Simulation summary

Calculations on Cu3Au-type Pt3Ti (under 4 GPa) with DFT (PBEsol) (remark: without LO-TO splitting) yield a highest-frequency Γ mode without LO–TO splitting of 187 cm⁻¹. Calculations on Hf2PbSrO6 [#44] (+2% uniaxial deformation along [001], cell otherwise fixed) with DFT (PBEsol) (remark: without LO-TO splitting) yield a highest-frequency Γ mode without LO–TO splitting of 778 cm⁻¹. Calculations on OsFrF6 [#166] (+2% biaxial strain in (10-10), no Poisson relaxation) with DFT (PBEsol) (remark: without LO-TO splitting) yield a highest-frequency Γ mode without LO–TO splitting of 661 cm⁻¹. With DFT (PBEsol), we obtain for Ga2Te5 [#87] ([001]–[110] shear strain: +1.2%) (remark: without LO-TO splitting) a highest-frequency Γ mode without LO–TO splitting of 227 cm⁻¹. Calculations on Sn2MoHfS8 [#12] with PET-OMat-S (machine-learned potential) (remark: without LO-TO splitting) yield a highest-frequency Γ mode without LO–TO splitting of 325 cm⁻¹. When NiO (R-3m) is measured, the highest zone-centre phonon is 398.6 cm⁻¹ (295 K, infrared reflectivity). With DFT (PBEsol), we obtain for NiO [#156] (remark: without LO-TO splitting) a highest-frequency Γ mode without LO–TO splitting of 477 cm⁻¹. With r²SCAN+D3(BJ), we obtain for Pt2SnHfSe8 [#10] (uniaxial [100] strain of -2.4%) (remark: without LO-TO splitting) a highest-frequency Γ mode without LO–TO splitting of 249 cm⁻¹. With DFT (PBEsol), we obtain for In4NSb3 [#160] (remark: without LO-TO splitting) a highest-frequency Γ mode without LO–TO splitting of 492 cm⁻¹. Calculations on IrAgK2H6 [#164] with DFT (PBEsol) (remark: without LO-TO splitting) yield a highest-frequency Γ mode without LO–TO splitting of 1975 cm⁻¹. Calculations on CV2 [#164] (uniaxial [0001] strain of +2%) with GFN1-xTB (tight binding) (remark: without LO-TO splitting) yield a highest-frequency Γ mode without LO–TO splitting of 420 cm⁻¹. With r2SCAN meta-GGA, we obtain for RuTi3 [#71] (-2% equibiaxial strain in (001)) (remark: without LO-TO splitting) a highest-frequency Γ mode without LO–TO splitting of 303 cm⁻¹. Calculations on AlZr [#63] (lattice parameters set to ZrSi values) with r2SCAN meta-GGA (remark: without LO-TO splitting) yield a highest-frequency Γ mode without LO–TO splitting of 476 cm⁻¹. Calculations on Ag3Pt5 [#65] with PET-OMat-S (machine-learned potential) (remark: without LO-TO splitting) yield a highest-frequency Γ mode without LO–TO splitting of 188 cm⁻¹. Calculations on SnCSi6 [#111] with PET-OMAD-S (machine-learned potential) (remark: without LO-TO splitting) yield a highest-frequency Γ mode without LO–TO splitting of 577 cm⁻¹. With HSE06+D3, we obtain for VMgCaI6 [#149] (-1% equibiaxial strain in (0001)) (remark: without LO-TO splitting) a highest-frequency Γ mode without LO–TO splitting of 234 cm⁻¹. Calculations on BaSr3Ni4Si4 [I4mm] (at 1 GPa) with DFT (PBEsol) (remark: without LO-TO splitting) yield a highest-frequency Γ mode without LO–TO splitting of 364 cm⁻¹. With rVV10, we obtain for ZrSe2I2 [#12] (+2% equibiaxial strain in (001)) (remark: without LO-TO splitting) a highest-frequency Γ mode without LO–TO splitting of 291 cm⁻¹. Calculations on YAgSSe [Cmm2] with PET-OMat-S (machine-learned potential) (remark: without LO-TO splitting) yield a highest-frequency Γ mode without LO–TO splitting of 284 cm⁻¹. With HSE06 hybrid DFT, we obtain for Ge3Si5 [R3m] (+0.8% uniaxial strain along [0001]) (remark: without LO-TO splitting) a highest-frequency Γ mode without LO–TO splitting of 501 cm⁻¹. With DFT (PBEsol), we obtain for ordered Si0.5Sn0.5 [#187] (under 3 GPa) (remark: without LO-TO splitting) a highest-frequency Γ mode without LO–TO splitting of 460 cm⁻¹. With PET-OMAD-S (machine-learned potential), we obtain for SrBa2O3 [#164] (remark: without LO-TO splitting) a highest-frequency Γ mode without LO–TO splitting of 393 cm⁻¹. With r2SCAN meta-GGA, we obtain for IrNiCu [I4mm] (on the lattice of CoNiCu) (remark: without LO-TO splitting) a highest-frequency Γ mode without LO–TO splitting of 321 cm⁻¹. With HSE06+D3(BJ), we obtain for AsF4 [#1] (under 3 GPa) (remark: without LO-TO splitting) a highest-frequency Γ mode without LO–TO splitting of 785 cm⁻¹. With r2SCAN meta-GGA, we obtain for GaCu2Mg [#123] (remark: without LO-TO splitting) a highest-frequency Γ mode without LO–TO splitting of 303 cm⁻¹.